| Crystal | Symmetry | System | Functional | Volume [Å³/atom] | expt. |
|---|---|---|---|---|---|
| magnesium gallium oxide Mg6Ga2O9 | C2/m | nonmagnetic calculation | r2SCAN | 9.7 | - |
| rhombohedral AgBiSe2 | - | - | r²SCAN+rVV10 | 24.4 | volume = 24.77 Å³/atom (diffraction) |